DFT results

Ba2SmInSe5 (No. 36) was studied in vdW-DF3-opt2, where its mean atomic volume equals 30 Å³ per atom. When Ba2SmInSe5 (Cmc21) is measured, the volume is 29.67 Å³/atom (153 K, diffraction).

CuAl2-type iron hemiboride was studied in r2SCAN meta-GGA, where its mean atomic volume equals 9 Å³ per atom. In the lab, Fe2B (I4/mcm) shows a volume of 9.24 Å³/atom (diffraction).